DFT results

With r²SCAN+rVV10, we obtain for L12 lanthanum tristannide a formation energy of -0.61 eV/atom. As measured, it has a formation enthalpy of -253.6 kJ/mol.
Calculations on orthorhombic Y₄C₂Cl₅ (space group Immm) with r2SCAN yield a formation energy of -1.86 eV/atom.
Calculations on rhombohedral Ti₃Co₂Zn₃ (space group R3̄m) with r2SCAN yield a formation energy of -0.24 eV/atom.
Calculations on CrP2O7 (space group P21) with r²SCAN+U yield a formation energy of -2.30 eV/atom.
Calculations on tetragonal Nb₄CoSi (space group P4/mcc) with r2SCAN yield a formation energy of -0.35 eV/atom.
With r²SCAN+U, we obtain for orthorhombic CaPrCrO₄ (space group Cmc2₁) a formation energy of -3.14 eV/atom.
Calculations on BeP2N4 (space group Fd-3m) with HSE06 yield a formation energy of -0.55 eV/atom.
With r2SCAN, we obtain for cubic Ti₂N (dititanium nitride) (space group Fd3̄m) a formation energy of -1.37 eV/atom. In experiments on Ti2N (P42/mnm), the formation enthalpy is -397.4 kJ/mol (handbook value quoted as experimental).
With r2SCAN, we obtain for orthorhombic Y₁₁Pd₄Al₉ (space group Cmmm) a formation energy of -0.65 eV/atom.
With r²SCAN+U, we obtain for monoclinic MnP₂O₆ (manganese(II) metaphosphate) (space group C2/c) a formation energy of -2.43 eV/atom.
Calculations on orthorhombic perovskite CaVO₃ with r²SCAN+U yield a formation energy of -2.94 eV/atom.
Calculations on KAgGeF6 (space group P312) with r²SCAN+rVV10 yield a formation energy of -2.52 eV/atom.
With r2SCAN, we obtain for double perovskite barium magnesium tungstate (space group Fm3̄m) a formation energy of -3.01 eV/atom.
Calculations on LiCa3Ni (space group P21/m) with r2SCAN yield a formation energy of -0.02 eV/atom.
With r²SCAN+rVV10, we obtain for C14 HfAl₂ a formation energy of -0.51 eV/atom.
With r²SCAN+rVV10, we obtain for Cd2ZnSe2S (space group Imm2) a formation energy of -0.77 eV/atom.
Calculations on orthorhombic Cu₂MgIn₂S₅ (space group C222₁) with HSE06 yield a formation energy of -0.82 eV/atom.
With r2SCAN, we obtain for tetragonal TiSi₂O₆ (space group P4₂/mnm) a formation energy of -2.95 eV/atom.
With r2SCAN, we obtain for tetragonal Ba₂OTe (space group P4/nmm) a formation energy of -2.49 eV/atom.
With r²SCAN+rVV10, we obtain for monoclinic Tb₅SbTe₅ (space group C2/m) a formation energy of -1.64 eV/atom.
Calculations on KTbO2 (space group R-3m) with r²SCANh yield a formation energy of -3.01 eV/atom.
With r²SCAN+rVV10, we obtain for monoclinic DySb₃S₆ (space group P2₁/m) a formation energy of -0.85 eV/atom.
Calculations on orthorhombic Li₅Sr₂Al₅ (space group Pmmm) with r²SCAN+rVV10 yield a formation energy of -0.11 eV/atom.
Calculations on chalcopyrite CuAlSe2 (space group I-42d) with r2SCAN yield a formation energy of -0.75 eV/atom.
Calculations on clinopyroxene-type lithium metavanadate with r²SCAN+U yield a formation energy of -2.41 eV/atom.
Calculations on rocksalt yttrium monoarsenide with r2SCAN yield a formation energy of -1.82 eV/atom. Measurements on YAs (Fm-3m) find a formation enthalpy of -324 kJ/mol (298 K, thermochemical tables).
Calculations on monoclinic Bi₂(SeO₃)₃ (bismuth(III) selenite) (space group P2₁/c) with r2SCAN yield a formation energy of -1.05 eV/atom. As measured, Bi2(SeO3)3 (phase not stated) has a formation enthalpy of -1403.2 kJ/mol (298 K).
Calculations on orthorhombic ordered Ba₀.₅Ca₀.₅Dy₂O₄ (space group Pmc2₁) with PBE0 yield a formation energy of -3.44 eV/atom.
With r2SCAN, we obtain for orthorhombic Sc₂GeAs (space group Cmcm) a formation energy of -1.23 eV/atom.
With r²SCAN+rVV10, we obtain for KCuZnTe2 (space group I-4m2) a formation energy of -0.62 eV/atom.
With r²SCAN0, we obtain for monoclinic CsPrP₄O₁₂ (space group P2₁/c) a formation energy of -2.73 eV/atom.
With r2SCAN, we obtain for hexagonal KCuTe (space group P6₃/mmc) a formation energy of -0.71 eV/atom.